LaCsGe2O6 (P4/mmm); HSE06; calculated minimum direct band gap: 1.115 eV
Zn6STe5 (P3m1), -1.5% biaxial strain in the (10-10) plane; PBEsol; strain energy: 3.890 meV/atom; average of the two in-plane principal stresses (tension taken as positive): -1.497 GPa
SnZrBr6 (C2/m); r2SCAN+D3(BJ); formation energy: -1.5 eV per atom
Rb3SbF6 (R3), +2% (0001) biaxial strain, out-of-plane dimension fixed; HSE06 (remark: doubtful); electron effective mass m*: 1.84 m0
Fe3MnTe4 (P-42m); PBEsol (remark: doubtful); MAE per atom (> 0 for easy axis): -0.119 meV/atom
Al4PtCo2 (R-3m); optPBE-vdW; volume per atom: 14 Å^3/atom
PtCrF6 (P-1), ↑↓↑↓ spin stacking of (001) planes; HISS; maximum spin magnetic moment on a single atom: 2.562 Bohr magnetons
InPt2U2 (P4/mbm); LDA (remark: not the ground state); density of electronic states g(E) within roughly 0.2 eV on either side of the Fermi level: 2.693 states/eV per atom; spin polarization near the Fermi level: 68.86 %; maximum spin magnetic moment on a single atom: 1.323 Bohr magnetons
Al5Ga3PAs7 (Pm); r2SCAN; directionally averaged hole effective mass (harmonic mean): 0.227 m0
SnCuZr6 (Pm-3); PET-OMAD-S (machine-learned potential); volume per atom: 20 Å^3/atom
CSe2 (carbon diselenide) (Pa-3), P = 1.5 GPa; GW (G₀W₀@PBE); calculated E_g: 3.7 eV
Ti4CrC2N3 (I4mm); HSE06 (remark: not the ground state; doubtful); volume per atom: 9 Å^3/atom
Sn2SeTe (Cm); rev-vdW-DF2; volume per atom: 30 Å^3/atom
rock-salt tin monosulfide, P = 1.5 GPa; MACE-MPA-0 (machine-learned potential); volume per atom: 25 Å^3/atom; vs lab value: SnS (Fm-3m) at ambient pressure: volume 24.39 Å³/atom (diffraction)
Al7P3As3Sb (Imm2); PET-OMAD-S (machine-learned potential); lowest zone-center optical phonon frequency (negative if imaginary): 51.65 cm-1
Mg2BaGe2 (I4/mmm); HSEsol; calculated E_g: 0.0 eV
In2PdF5 (P4/mmm); PBEsol (remark: doubtful: the k-mesh, or the interpolation on it, may be too coarse); reflectivity R(λ = 589 nm): 5.576 %; n(589 nm): 1.613; extinction coefficient κ (λ = 589 nm): 0.069
Sn2MgBaO6 (R3); HSE06; calculated E_g: 3.7 eV
PtSn2S3Se3 (P3m1); MACE-MPA-0+D3(BJ) (machine-learned potential); compression modulus: 41 GPa
VCl3, sheet, on the lattice of TiCl3; r2SCAN+rVV10; maximum spin magnetic moment on a single atom: 1.866 Bohr magnetons
Bi2ZnNb6 (P-62m); r2SCAN+SOC; density of electronic states g(E) within roughly 0.2 eV on either side of the Fermi level: 0.615 states/eV per atom
La4Al3Cd (C2/m); OFR2; calculated E_g: 0.0 eV
Ga2In2AsSb3 (R-3m), -1.5% uniaxial strain parallel to [0001]; AM05; calculated E_g: 0.0 eV
Ni3PtCo2 (P3m1), -3.6% isotropic strain within the (0001) plane; MACE-MPA-0 (machine-learned potential); strain energy: 50.07 meV/atom; average of the two in-plane principal stresses (tension taken as positive): -20.20 GPa